{"compound": "Au3Ca2Cd2Pd", "space_group": "P3m1", "method": "MACE-MPA-0 (machine-learned potential)", "second-order elastic constant C44 [GPa]": 20.27, "isotropic Poisson ratio (VRH)": 0.338, "isotropic aggregate VP [km s⁻¹]": 3.073, "transverse elastic wave velocity in the polycrystal [km s⁻¹]": 1.518, "θD^el [K]": 180.2}
{"compound": "Sr2ZrTiO6", "space_group": "Fm-3m", "method": "r²SCAN+rVV10", "heat of formation [eV per atom]": -3.6}
{"compound": "Co3GeNi3Si5", "space_group": "Pmm2", "system": "-1% equibiaxial strain in (001)", "method": "PET-OMat-S (machine-learned potential)", "energy relative to the unstrained structure [meV per atom]": 2.223, "average in-plane stress (σxx + σyy)/2 (tensile > 0) [GPa]": -3.079}
{"compound": "Lu4FeZn3", "space_group": "P4/mmm", "method": "DFT (r2SCAN)", "K0 [GPa]": 81}
{"compound": "Bi2CaS4", "space_group": "R-3m", "method": "MS1", "direction-averaged hole mass mh (harmonic mean) [m_0]": 0.832}
{"compound": "anatase-type tin dioxide", "space_group": "I41/amd", "method": "SG4", "transverse elastic wave velocity in the polycrystal [km s⁻¹]": 2.877, "θD^el [K]": 401.6, "experiment": "SnO2 (P42/mnm): Debye temperature 555 K (single crystal, from elastic constants, from ultrasonic elastic constants); SnO2 (rutile, P42/mnm): transverse speed of sound 3.84 km/s"}
{"compound": "AuEuP", "space_group": "I-4m2", "method": "DFT (PBEsol)", "second-order elastic constant C13 [GPa]": 65.60, "second-order elastic constant C33 [GPa]": 162.5, "second-order elastic constant C44 [GPa]": 33.47, "maximum spin magnetic moment on a single atom [μB]": 6.785, "isotropic Poisson ratio (VRH)": 0.316, "isotropic aggregate VP [km s⁻¹]": 3.668}
{"compound": "MnFe4Co4Ni", "space_group": "P4mm", "system": "+3% uniaxial strain along [110]", "method": "DFT (PBEsol)", "density of states within about 0.2 eV of the Fermi energy [states/eV per atom]": 1.323, "spin polarization ratio near the Fermi energy [%]": -5.75, "maximum spin magnetic moment on a single atom [μB]": 2.350, "energy relative to the unstrained structure [meV per atom]": 3.749, "σ_uniaxial (tensile > 0) [GPa]": 3.826}